First-principles data

Within HSE06, SrAgVO4 (P21/m) is found to have a calculated electronic band gap of 4.03 eV.
SnAu3 (I4/mmm) was studied in r2SCAN, where its calculated electronic band gap equals 0.00 eV.
Within r2SCAN, Zn2PdCa8 (C2/m) is found to have a calculated electronic band gap of 0.00 eV.
Within HSE06, MgBaGeSe4 (P2_1/m) is found to have a calculated electronic band gap of 2.06 eV.
IrLi6NaO6 (C2/m) was studied in HSE06, where its calculated electronic band gap equals 1.73 eV.
PaInBa2O6 (Fm-3m) was studied in r2SCAN, where its calculated electronic band gap equals 3.67 eV.
bcc gold was studied in r2SCAN, where its calculated electronic band gap equals 0.00 eV. When Au (Fm-3m) is measured, the band gap is 0 eV (a metal, no gap).
Within HSE06, C15H16N2S (P-1) is found to have a calculated electronic band gap of 4.06 eV.